monoclinic ordered Sn0.25Si0.375Ge0.375 (Pm) | r2SCAN+rVV10 | computed band gap 0.20 eV
HfCuPd3Zn (R3m), on the lattice of HfMn3CuZn | DFT-LDA | N(E) within ~0.2 eV of E_F 0.473 states/eV per atom
rhombohedral BaMg2P2O8 (R-3) | HSE06 hybrid DFT | computed lowest direct band-gap energy E_dir 7.478 eV
orthorhombic Co3Sn2Ge2 (Immm) | r2SCAN meta-GGA | N(E) within ~0.2 eV of E_F 0.359 states/eV per atom | spin polarization near E_F 20.21 % | maximum spin magnetic moment on a single atom 1.075 μ_B
tetragonal OF2 (I4_1/amd) | rVV10 (remark: doubtful: two programs disagree under rVV10) | atomic volume 15.7 Å³ per atom
cubic Nb3Hg (Pm-3n) | PBEsol+DMFT | largest local d moment surviving at long times in the paramagnet 0.234 μ_B | maximum instantaneous local moment of a d shell 1.765 μ_B | effective mass enhancement 1.168
Pd3Si2 (R-3m), +2.4% biaxial strain in the (0001) plane, other dimensions held | DFT-LDA | computed band gap 0.00 eV
hexagonal CaNiCuSi (P6_3mc) | r2SCAN meta-GGA | intrinsic resistivity at 300 K 8.8 micro-ohm cm
orthorhombic VPSe (Immm) | SevenNet-0 (machine-learned potential) | lowest q = 0 optical phonon frequency ν_opt (minus sign if imaginary) 108.9 cm⁻¹
Be2CuInS4 (I-42m) | evGW0@PBEsol | computed lowest direct band-gap energy E_dir 2.767 eV
rhombohedral HgGa4P4Se (R3m), under biaxial strain of -0.75% in the (0001) plane | r2SCAN meta-GGA | atomic volume 21.4 Å³ per atom
cubic LuNi4Ge (F-43m), lattice fixed to that of LuNi4Sn | LDA (VWN) | N(E) within ~0.2 eV of E_F 0.903 states/eV per atom
tetragonal Al2SiS (I-42d) | PET-MAD-S 1.6 (machine-learned potential) | heat of formation -0.44 eV atom⁻¹
cubic HfRuSb (F-43m) | HSE06 hybrid DFT | atomic volume 20.5 Å³ per atom
monoclinic KSbO2 (C2/c) | DFT (PBEsol) | heat of formation -1.55 eV atom⁻¹
PdHgS2 (P3m1) | vdW-DF-cx | atomic volume 19.3 Å³ per atom
delafossite CuAlO2 (R-3m), under biaxial strain of +1.5% in the (10-10) plane | PET-OMat-S (machine-learned potential) (remark: without LO-TO splitting) | highest phonon wavenumber at q = 0 (without LO–TO splitting) 697 cm⁻¹ [measured: unstrained CuAlO2 (delafossite, R-3m): highest zone-centre phonon 767 cm⁻¹ (powder, Raman spectroscopy)]
high-temperature hexagonal BaAl2O4, +1.5% strain applied along the [1-100] axis | r2SCAN meta-GGA (remark: without LO-TO splitting) | highest phonon wavenumber at q = 0 (without LO–TO splitting) 974 cm⁻¹
HfPt2S2Se4 (C2/m) | DD-PBE0 | computed band gap 1.05 eV
trigonal W3Se2Te4 (P3m1) | r2SCAN meta-GGA (remark: doubtful: it includes the strain energy of another functional's geometry) | heat of formation -0.22 eV atom⁻¹
trigonal MgMn2O8 (P-3m1) | r2SCAN+D3(BJ) | lattice parameter a 5.552 Å | unit-cell parameter c 5.526 Å | calculated density 2.951 g/cm^3 | mean nearest-neighbor separation 1.629 Å
BeZnSe2 (P-4m2), -1% uniaxial strain along [001] | r2SCAN meta-GGA | average strain perpendicular to the loading direction 0.326 %
cubic RhAl3 (Pm-3m) | PET-OMat-S (machine-learned potential) (remark: without LO-TO splitting) | highest phonon wavenumber at q = 0 (without LO–TO splitting) 353 cm⁻¹
NaLi2MoF6 (R-3), +1.5% uniaxial strain along [0001] | LC-ωPBE | lowest q = 0 optical phonon frequency ν_opt (minus sign if imaginary) 108.0 cm⁻¹